DFT results

Within PBE, β-SiC ((001) in-plane biaxial strain of +1%, no out-of-plane cell relaxation) (remark: doubtful: the result may have an error that comes from the set-up or the analysis) is found to have an average electron effective mass of 0.30 m_e. Measurements on unstrained SiC (zincblende, F-43m) find an electron mass of 0.31 m_e.

1T-SnS2 was studied in PBE+D3, where its average electron effective mass equals 0.43 m_e.

Y2AsPO8 in I-4m2 was studied in PBEsol, where its average electron effective mass equals 0.64 m_e.

NaNCO in No. 160 (+1% (0001) biaxial strain) was studied in GLLB-SC, where its average electron effective mass equals 0.68 m_e.

PbZnS2 in No. 115 was studied in PBEsol, where its average electron effective mass equals 0.34 m_e.

MgZnTe2 in P-4m2 (+1% biaxial strain in the (001) plane) was studied in PBE, where its average electron effective mass equals 0.13 m_e.

Within LDA, SiGeO4 in No. 65 is found to have an average electron effective mass of 0.35 m_e.

Within PBEsol+D3(BJ), InP (external pressure of 6 GPa) is found to have an average electron effective mass of 0.08 m_e. When InP (zincblende, F-43m) at ambient pressure is measured, the electron mass is 0.078 m_e.

rock-salt RbH was studied in PBEsol, where its average electron effective mass equals 0.46 m_e.

Within r2SCAN, SrMg2N2 in P-3m1 (-0.8% biaxial strain in the (0001) plane) (remark: doubtful) is found to have an average electron effective mass of 0.53 m_e.

Within PBEsol, GaAs (applied [110]–[001] shear of +2.25%) (remark: doubtful: the gap is so narrow that the bands may be inverted) is found to have an average electron effective mass of 0.02 m_e. Measurements on unstrained GaAs (zinc blende, F-43m) find an electron mass of 0.067 m_e (literature value).

GaAlSb2 in No. 115 (-1.2% (001) biaxial strain) was studied in PBE+D3, where its average electron effective mass equals 0.12 m_e.

wurtzite ZnS in No. 186 (ε_[0001] = -1%, uniaxial) was studied in PBEsol, where its average electron effective mass equals 0.17 m_e. Measurements on unstrained ZnS (P63mc) find an electron mass of 0.28 m_e (experimental value quoted from Madelung's 1992 compilation).

antifluorite Li2Se in No. 225 ((001) in-plane biaxial strain of +1.5%, no out-of-plane cell relaxation) was studied in GLLB-SC (remark: doubtful), where its average electron effective mass equals 0.40 m_e.

ScInN2 in No. 115 (-0.5% (001) biaxial strain) was studied in optB88-vdW, where its average electron effective mass equals 0.27 m_e.

Cs2AgSbCl6 double perovskite in Fm-3m was studied in GLLB-SC, where its average electron effective mass equals 0.36 m_e.

beta-NaN3 (+3% uniaxial deformation along [11-20], cell otherwise fixed) was studied in PBEsol, where its average electron effective mass equals 1.46 m_e.

Ba3CdF8 in No. 221 was studied in PBEsol, where its average electron effective mass equals 0.55 m_e.

Al2BP3 in No. 119 (ε_[100] = -0.5%, uniaxial) was studied in r2SCAN, where its average electron effective mass equals 0.34 m_e.

Within GLLB-SC, PbSb2O6 in P-31m is found to have an average electron effective mass of 0.46 m_e.

Within PBEsol, delafossite ScCuO2 in No. 166 ((10-10) in-plane biaxial strain of +3%, no out-of-plane cell relaxation) (remark: doubtful) is found to have an average electron effective mass of 0.74 m_e.

Within PBEsol, wurtzite BP in P63mc is found to have an average electron effective mass of 0.34 m_e. Experiment gives BP (zincblende, F-43m) an electron mass of 0.67 m_e (300 K).

Within PBE+D3(BJ), AlBP2 in No. 115 (external pressure of 15 GPa) (remark: doubtful: the gap is so narrow that the bands may be inverted) is found to have an average electron effective mass of 0.42 m_e.

NaInSe2 in No. 166 was studied in rSCAN, where its average electron effective mass equals 0.35 m_e.